Compound & Symmetry & measured & Theory & Result \\
\hline
orthorhombic SiO2 & C2221, No. 20 & volume = 15.08 Å³/atom (diffraction) & r2SCAN & volume 15 Å³/atom \\
monoclinic LiCoP3O9 & P21, No. 4 & - & r2SCAN+U & density 3.23 g/cm³; energy above competing phases 6 meV/atom \\
MgPoO3 & P63 & - & r2SCAN & net moment 0.0 μB/atom \\
hexagonal ZrCrB4 & P6/mmm, No. 191 & - & r2SCAN & largest atomic moment 2.13 μB; magnetisation 0.45 T; size of the spin polarisation at Fermi level 56 %; lead of parallel spins over the best other order 31 meV per magnetic atom \\
orthorhombic MgCd2S3 & Imm2, No. 44 & - & HSE06 with spin-orbit coupling & theoretical band gap 2.8 eV \\
monoclinic KSbB2O6 & Cc, No. 9 & volume = 12.15 Å³/atom (293 K, diffraction) & HSE06 & volume 13 Å³/atom \\
Li4ZrTiO6 & C2/m & - & r2SCAN & energy of formation -2.9 eV/atom \\
rhombohedral Gd3CrO6 & R-3, No. 148 & - & r2SCAN+U & volume 14 Å³/atom \\